Crystal; Space group; Case; expt.; Theory; Volume per atom [Å3/atom]
BiRuO3; No. 160; -; -; MACE-MPA-0 (machine-learned potential); 13.5
Ga2TeSe; No. 156; ε_biax = +1.6% in the (0001) plane; -; PBEsol+D3; 27.4
Pt2Au; P-3m1; -; -; PBEsol; 15.6
half-Heusler TiPtSn; No. 216; ε_biax = +1.5% in the (001) plane; unstrained TiPtSn (F-43m): volume 19.48 Å³/atom (diffraction); PBE; 20.4